K2TeOF4 in Cmcm | r2SCAN+rVV10 | volume: 17 Å³ per atom; vs expt.: volume = 17.95 Å³/atom (diffraction)